Calculated properties

DFT-HSE06 predicts that tetragonal Ti3NbCu2 (space group P4/mmm) has a mean density of states in a window of roughly ±0.2 eV centred on EF of 0.790 states/eV per atom. DFT (LDA) predicts that cubic ordered Zr0.5Ti0.5Co (space group Fm-3m) (-2.4% equibiaxial strain in (111), other strain components zero) has a mean density of states in a window of roughly ±0.2 eV centred on EF of 1.265 states/eV per atom, a Fermi-surface average of vF of 3.232 10⁵ m/s and a maximum spin magnetic moment on a single atom of 0.000 Bohr magnetons. DFT-PBEsol predicts that monoclinic Ga6PAs5 (space group Cm) (biaxially strained by -3% in the (010) plane) has a strain energy of 20.71 meV/atom and a mean in-plane stress σ∥ (positive = tensile) of -4.977 GPa. PET-OMat-S (machine-learned potential) gives rhombohedral Mn6Te5S (space group R3) (remark: doubtful: it relaxed to a cell whose proportions differ from the given one's by over 8%) an atomic volume of 22.1 Å³ per atom. DFT-PBEsol gives orthorhombic Ga2AlN2P (space group Imm2) an atomic volume of 13.7 Å³ per atom. DFT-HSE06 gives CeNi (space group Cmcm) a mean density of states in a window of roughly ±0.2 eV centred on EF of 0.644 states/eV per atom and a Fermi-surface average of vF of 2.924 10⁵ m/s. HISS gives cubic Ba2UMnS6 (space group Fm-3m) a maximum spin magnetic moment on a single atom of 4.146 Bohr magnetons. DFT-HSE06 gives Ge4SSe2Te (space group R3m) a me* of 0.23 mₑ. r2SCAN+D3(BJ) gives monoclinic C6H4BrNO3 (space group P2_1/c) (P = 2 GPa) a me* of 1.60 mₑ. DFT-PBEsol predicts that cubic Zr3Mo5 (space group Im-3m) has an enthalpy of formation of 0.05 eV atom⁻¹. PET-OMAD-S (machine-learned potential) gives orthorhombic ordered Zr0.5Ti0.5TaN2 (space group Pmm2) (remark: without LO-TO splitting) a highest optical phonon frequency at Γ of 690 cm⁻¹. DFT-PBEsol gives FeCoPt5 (space group R3m) a mean density of states in a window of roughly ±0.2 eV centred on EF of 1.014 states/eV per atom, a spin polarization near the Fermi level of -22.17 % and a maximum spin magnetic moment on a single atom of 2.918 Bohr magnetons. DFT-HSE06 predicts that Fe3PtNi2 (space group P3m1) (on the lattice of Ru3PtNi2) has a calculated energy gap of 0.00 eV. OFR2 predicts that Zr8Cu2AsP (space group P4/m) has a calculated energy gap of 0.00 eV. GLLB-SC predicts that naphthalene (C10H8) (P = 0.5 GPa) has a calculated minimum direct band gap of 4.507 eV. In the lab, C10H8 (P21/c) at ambient pressure shows a band gap of 5.5 eV (upper end of the quoted range of measured gaps). DFT-HSE06 gives tetragonal LaAlO (space group P4/nmm) a mean density of states in a window of roughly ±0.2 eV centred on EF of 0.387 states/eV per atom. DFT-r2SCAN gives Sr4AuCd3 (space group Pmm2) an atomic volume of 33.9 Å³ per atom. DFT-PBEsol predicts that hexagonal PuF3 (space group P6_3/mmc) (uniaxial strain ε = +2.4% along [11-20]) has a net spin moment of 1.25 μB/atom. DFT-PBEsol predicts that hexagonal NbTe (space group P6_3/mmc) has an atomic volume of 22.7 Å³ per atom. DFT-r2SCAN predicts that Co2PdSe4 (space group P1) (Cm order) has a mean density of states in a window of roughly ±0.4 eV centred on EF of 0.494 states/eV per atom and an energy relative to the C2/m ordering of 53.76 meV/atom. DFT-HSE06 gives TiSiP (space group P4/nmm) (+1.5% uniaxial strain along [110]) a calculated energy gap of 0.00 eV. DFT (LDA) gives cubic TiIr2Ga (space group Fm-3m) a mean density of states in a window of roughly ±0.2 eV centred on EF of 1.349 states/eV per atom and a Fermi-surface average of vF of 1.795 10⁵ m/s. TPSS predicts that SnC (space group P63mc) (-1.6% uniaxial strain along [11-20]) has a calculated energy gap of 0.65 eV. MACE-MPA-0 (machine-learned potential) predicts that CoLa2C2 (space group I4/mmm) has a frequency of the lowest Γ-point optical mode (negative values denote imaginary frequencies) of 91.81 cm⁻¹.